When O6SnTiZn2 (R3, #146) is calculated with DD-r2SCANH, the calculated band gap is 4.84 eV.
We ran hybrid DFT (HSE06) on LaNiP2Sc (P63mc, #186) (remark: doubtful: it includes the strain energy of another functional's geometry) and found that its formation energy is -1.52 eV per atom.
When tetragonal AuBr3Cs perovskite is calculated with DFT-PBEsol, the volume is 33.1 Å³ per atom.
When C2InSbV4 (P-6m2, #187) is calculated with DFT (r2SCAN), the lattice constant a is 3.119 Å, the lattice constant c is 12.80 Å, the density is 7.154 g/cm³, the mean distance to the nearest neighbour is 2.250 Å and the shortest distance between two atoms is 2.045 Å.
When MoNbTa2W2 (I4mm, #107) is calculated with N12, the volume is 16.5 Å³ per atom.
When the (110) surface of Fe2Ni2PdPt (P4/mmm, #123) (d_slab = 11.1 Å) is calculated with PET-OMat-S (machine-learned potential), the surface energy is 2.00 J/m².
When the (100) surface of SrIrPdGa2 (P4/nmm) (8.7 Å film) is calculated with TM, the work function is 3.72 eV.
We ran MACE-MPA-0 (machine-learned potential) on the (110) surface of CuIrO5Sr (C2/c, #15) (d_slab = 10.1 Å) and found that its surface energy is 0.60 J/m².
When the (001) surface of Ru6Ti5W (Immm, #71) (d_slab = 19.4 Å) is calculated with DFT (r2SCAN), the calculated band gap is 0.00 eV.
When the (11-20) surface of ClHOSr (P63mc, #186) (d_slab = 10.3 Å) is calculated with AM05, the calculated smallest direct gap is 4.719 eV.
When a neutral Se-on-Sn antisite in Sn2PtSe6 (P-31m) (27-atom cell) is calculated with hybrid DFT (HSE06), the calculated widest gap near the Fermi level is 1.367 eV and the calculated gap between filled and empty levels is 1.367 eV.
We ran r2SCAN+SOC on the (10-10) surface of F6PdTl2 (P-3m1, #164) (d_slab = 10.2 Å) and found that its surface energy is 0.19 J/m².
We ran hybrid DFT (HSE06) on a freestanding sheet of AlGaSe2 (remark: doubtful) and found that its ionization potential is 5.96 eV.
When the (101) surface of Al3Mn2Ni (P4/mmm, #123) (d_slab = 8.0 Å) is calculated with hybrid DFT (HSE06), the density of states within about 0.2 eV of the Fermi level is 0.307 states/eV per atom, the spin polarisation near the Fermi level is 6.23 % and the largest spin moment on one atom is 4.196 μB.
We ran DFT-PBEsol on the (010) surface of F4LiMn (P21/c, #14) (d_slab = 11.6 Å) and found that its surface energy is 0.34 J/m².
We ran r2SCAN+D3(BJ)-ATM+SOC on the (111) surface of In2Mg6N (Fm-3m, #225) (d_slab = 20.4 Å) and found that its density of states within about 0.2 eV of the Fermi level is 0.394 states/eV per atom.
When Ta substituting for Mo in ZrMo2O8 (C2/c) (1 in 8) is calculated with DFT-PBEsol, the substitution energy is -0.36 eV.
When Pt (Fm-3m) is calculated with EAM (force field), the longitudinal speed of sound in a polycrystal is 3.776 km/s, the transverse speed of sound in a polycrystal is 1.444 km/s and the elastic Debye temperature is 194.7 K. When Pt (Fm-3m) is measured, the longitudinal speed of sound is 3.96 km/s (298 K), the transverse speed of sound is 1730 m/s (293 K) and the Debye temperature is 240 K (low-temperature value).
We ran optB88-vdW on a neutral Zr interstitial in HfZrTiTe6 (P3m1) (36-atom cell, from the pure elements) (remark: doubtful: it includes the strain energy of another functional's geometry) and found that its formation energy is -0.44 eV.
When Te on the As site in AsCo3O8 (R-3m, #166) (site fraction 1/4) is calculated with DFT (r2SCAN), the density of states within about 0.4 eV of the Fermi level is 0.428 states/eV per atom, the spin polarisation near the Fermi level is -68.42 %, the net spin moment of the cell is 7 μB and the largest spin moment on one atom is 0.532 μB.
We ran vdW-DF3-opt2 on a freestanding sheet of PtSe6SnTi (P312, #149) (4-layer) and found that its electron affinity is 5.65 eV.
We ran DFT (r2SCAN) on Cd3S4Zn (P3m1, #156) and found that its calculated widest gap near the Fermi level is 1.688 eV and its calculated gap between filled and empty levels is 1.688 eV.
When the (001) surface of Zr2Ni7 (C2/m) (17.9 Å film) is calculated with DFT-PBEsol, the density of states within about 0.2 eV of the Fermi level is 1.014 states/eV per atom.
We ran OFR2 on C2NbTa (I41/amd, #141) and found that its density of states within about 0.2 eV of the Fermi level is 0.348 states/eV per atom.